DFT results

YWO4 (space group Cmmm) was studied in r2SCAN+U, where its shear modulus μ equals 82 GPa and its Young's modulus of elasticity equals 216 GPa. Within HSE06 hybrid DFT, Ag2CuAsO4 (space group P1) is found to have a calculated smallest direct gap of 1.69 eV and a calculated band-gap energy (incl. SOC) of 1.05 eV. Within r2SCAN meta-GGA, Zr2Be2Sb (space group R-3m) is found to have a formation energy of -0.40 eV/atom. Within r2SCAN meta-GGA, La3GdW6O24 (space group P1) (remark: the magnetic order is undecided) is found to have a net magnetic moment μ of 0.21 μB per atom. Within r2SCAN meta-GGA, Sr3V2O8 (space group R-3c) is found to have an average volume per atom of 14.1 Å3/atom. Experiment gives Sr3V2O8 (R-3m) a volume of 14.10 Å³/atom (diffraction). CsLaRu4As4 (space group Cmmm) was studied in r2SCAN meta-GGA, where its calculated bandgap energy equals 0.00 eV. Within r2SCAN meta-GGA, the (110) surface of BaAg2O4 (space group I41/a) is found to have a work function of 5.03 eV. Within r2SCAN meta-GGA, YSc2Si2 (space group I4/mmm) (remark: the magnetic order is undecided) is found to have a net magnetic moment μ of 0.04 μB per atom. PdHf2Te4 (space group P-3m1) was studied in r2SCAN+rVV10, where its compression modulus equals 42 GPa. The (101) surface of GaB4As5 (space group I-4m2) was studied in r2SCAN+rVV10 (remark: may be polar), where its surface energy σ equals 1.42 J m⁻². Within HSE06 hybrid DFT, CsGaSe2-mC64 (space group C2/c) is found to have a calculated smallest direct gap of 2.86 eV, a calculated band-gap energy (incl. SOC) of 2.77 eV, a ρ_calc of 4.57 g/cc and an E_compound − E_competing phases of -46 meV/atom. La2MgZrO6 (space group P21/c) was studied in r2SCAN meta-GGA, where its compression modulus equals 148 GPa. Within r2SCAN+U, MnGa2O4 (space group Fd-3m) (elements: metals) is found to have a lowest energy change on exchanging the positions of two dissimilar atoms of 0.46 eV. CsTa6Te4 (space group P4/mmm) was studied in a learned potential, on a structure that the potential relaxed and DFT didn't, where its volume after relaxation with a machine-learning interatomic potential instead of DFT equals 25.97 Å3/atom, its MLIP formation energy (MLIP-relaxed structure, no DFT relaxation) equals -0.370 eV/atom and its energy relative to competing phases from a machine-learning potential, on a geometry optimized with the potential but not with DFT equals 81 meV/atom. The (113) surface of Y3Ni2RhAs3 (space group Cmcm) (spin polarization neglected) was studied in r2SCAN meta-GGA, where its surface energy σ equals 1.35 J m⁻². Within r2SCAN meta-GGA, Ta2Nb2InC2 (space group P-3m1) (spin polarization neglected) is found to have an average volume per atom of 14.9 Å3/atom. Hf3Tl2C2 (space group P-3m1) was studied in r2SCAN meta-GGA, where its formation energy equals -0.68 eV/atom. Within r2SCAN meta-GGA, Mn4Ni6CuGe6 (space group Im-3m) is found to have an average volume per atom of 13.5 Å3/atom. ZrRhIr2Au2 (space group C2/m) was studied in r2SCAN meta-GGA, where its ρ_calc equals 16.72 g/cc, its cohesion energy equals 5.82 eV/atom and its DOS at the Fermi level equals 0.604 per eV per atom. Within r2SCAN meta-GGA, NbGe2 (space group Fddd) is found to have a ρ_calc of 8.13 g/cc, an E_compound − E_competing phases of 24 meV/atom, a cohesion energy of 5.02 eV/atom and a DOS at the Fermi level of 0.36 per eV per atom. In the lab, NbGe2 (CrSi2 type, P6222) shows a density of 8.2 g/cm³ (x-ray density). Sr5Pt2Ag2Sb4Cl2 (space group R-3m) was studied in r2SCAN+rVV10, where its average volume per atom equals 27.4 Å3/atom. Within r2SCAN meta-GGA, H7Si14C14O3 (space group R-3) is found to have a ρ_calc of 2.65 g/cc, an E_compound − E_competing phases of 54 meV/atom and a cohesion energy of 5.74 eV/atom. BaYAuTe3 (space group Cmcm) was studied in r2SCAN+rVV10, where its ρ_calc equals 7.06 g/cc, its E_compound − E_competing phases equals -9 meV/atom and its cohesion energy equals 4.44 eV/atom. BaY2MgAl2Hf2O12 (space group I-42d) was studied in an estimate of Ce³⁺'s light (r2SCAN+U ΔSCF and a learned potential's force constants), where its estimated Stokes shift of the Ce³⁺ emission equals 0.30 eV and its estimated bandwidth of each component of the Ce³⁺ emission doublet at 300 K equals 230 meV. Within r2SCAN+rVV10, Cs2GaAlTe4 (space group I-42m) is found to have a compression modulus of 21 GPa. Fe5Co4Si (space group Cmmm) was studied in r2SCAN meta-GGA, where its compression modulus equals 204 GPa. Ti3O4 (space group C2/m) was studied in r2SCAN+U, where its formation energy equals -2.95 eV/atom. Within r2SCAN meta-GGA, La2Pd (space group C2/m) is found to have a compression modulus of 39 GPa. Within r2SCAN+rVV10, DyInTe2 (space group R-3m) is found to have a formation energy of -1.14 eV/atom. Within r2SCAN meta-GGA, orthorhombic Sm2TiO5 is found to have a compression modulus of 143 GPa. Within r2SCAN meta-GGA, the (20-23) surface of MnGe (space group P63/mmc) is found to have a work function of 4.51 eV. Within r2SCAN meta-GGA, Cs8K4La4H3F21 (space group P-1) is found to have a shear modulus μ of 10 GPa and a Young's modulus of elasticity of 26 GPa.